Computed values

At the PET-MAD-S 1.6 (machine-learned potential) level, rhombohedral ZnTiI$_{6}$ (space group R$\bar{3}$, no. 148) shows a formation energy of -0.84 eV/atom.
According to MACE-MPA-0 (machine-learned potential), Sm2TiAlO6 (space group P4/mmm) (under an applied pressure of 3 GPa) has a volume of 11.1 Å³/atom.
According to PBEsol, GeHfO4 (space group F-43m) has a bulk modulus of 102 GPa. Measurements on GeHfO4 (I41/a) find a bulk modulus of 242 GPa (high-pressure angle-dispersive powder X-ray diffraction).
At the PBEsol level, tetragonal Zr$_{2}$CN (space group P4/mmm, no. 123) shows a volume of 12.3 Å³/atom.
At the r2SCAN level, monoclinic CoIr$_{3}$Si$_{4}$ (space group Pm, no. 6) shows a volume of 13.4 Å³/atom.
At the SevenNet-0 (machine-learned potential) level, triclinic KNaGa$_{2}$O$_{4}$ (space group P$\bar{1}$, no. 2) shows a formation energy of -1.75 eV/atom.
According to MS2, trigonal Cd$_{2}$SnS$_{2}$Se (space group P3m1, no. 156) (in the unit cell of Cd$_{2}$ZnS$_{2}$Se) has a calculated smallest direct gap of 0.965 eV.
At the PBEsol level, monoclinic AlTaO$_{4}$ (aluminum tantalate) (space group C2/m, no. 12) ((001) biaxial strain, ε = -3.6%) shows a longest distance from O to its first shell of neighbours of 2.148 Å and a strain normal to the (001) plane of 2.400 %.
At the rVV10 level, orthorhombic B$_{2}$NP (space group Amm2, no. 38) (at 1 GPa) shows an electron effective mass of 0.45 m_e.
According to PBE, hexagonal BaPbV$_{2}$Se$_{6}$ (space group P$\bar{6}$m2, no. 187) (at 4 GPa) has a volume of 22.8 Å³/atom.
According to r2SCAN, orthorhombic TiVSi$_{4}$ (space group F222, no. 22) ((100) biaxial strain, ε = +2%) has a longest distance from Si to its first shell of neighbours of 2.814 Å and a strain normal to the (100) plane of -0.634 %.
According to PBEsol, a 2D slab of GeSnS$_{2}$Se$_{2}$ has an electron affinity of 5.57 eV.